Measurements on TiO2 (P42/mnm) find a volume of 10.39 Å³/atom (diffraction). We ran HSE06 on cubic TiO$_2$ in Fd$\bar{3}$m, #227 and found that its mean atomic volume is 23.9 A^3/atom. When orthorhombic CH$_3$Cl in Cmc2$_1$, #36 (under an applied pressure of 3 GPa) is calculated with HSE06+D3, the mean atomic volume is 9.9 A^3/atom.